DFT results

With r2SCAN+rVV10, we obtain for RbTcF₅ in C2/c a ΔEf of -2.71 eV/atom.

Calculations on RbAlSe₂ in I4̄2d with r2SCAN+rVV10 yield a ΔEf of -1.29 eV/atom.

Calculations on NiRuCl₆ in R3̄ with r2SCAN+U yield a ΔEf of -0.74 eV/atom.

With DFT (r2SCAN), we obtain for MnFe2IrO8 in Imm2 a ΔEf of -1.42 eV/atom.

With DFT (PBE), we obtain for VPd₃ in Pm3̄m a ΔEf of -0.24 eV/atom.

With DFT (PBEsol), we obtain for NiPt₃ in C2/m a ΔEf of -0.03 eV/atom.

With DFT (r2SCAN), we obtain for Ho₃HgN in Cmcm a ΔEf of -1.06 eV/atom.

Calculations on IrSeBr in Pmmn with r2SCAN+rVV10 yield a ΔEf of -0.34 eV/atom.

Calculations on K₄LiTlSn₃ in Cc with DFT (PBE) yield a ΔEf of -0.27 eV/atom.

Calculations on GdNi₅ in P6/mmm with DFT (r2SCAN) yield a ΔEf of -0.27 eV/atom. In the lab, GdNi5 (P6/mmm) shows a formation enthalpy of -165 kJ/mol (powder, direct synthesis calorimetry).

Calculations on Na₂Yb₇As₆ in R3̄ with DFT (PBE) yield a ΔEf of -1.01 eV/atom.

Calculations on Eu₂Ge₂O₇ in C2/m with DFT (r2SCAN) yield a ΔEf of -2.48 eV/atom.

Calculations on orthorhombic GeS in Pnma with r2SCAN+rVV10 yield a ΔEf of -0.28 eV/atom. Experiment gives it a formation enthalpy of -69 kJ/mol (orthorhombic).

Calculations on LiMnSnO4 in Imma with r2SCAN+U yield a ΔEf of -2.05 eV/atom.

Calculations on FeBrCl in Pmn2₁ with r2SCAN+U+rVV10 yield a ΔEf of -0.99 eV/atom.

With r2SCAN+rVV10, we obtain for Li₂PbBr₄ in P4/mmm a ΔEf of -1.30 eV/atom.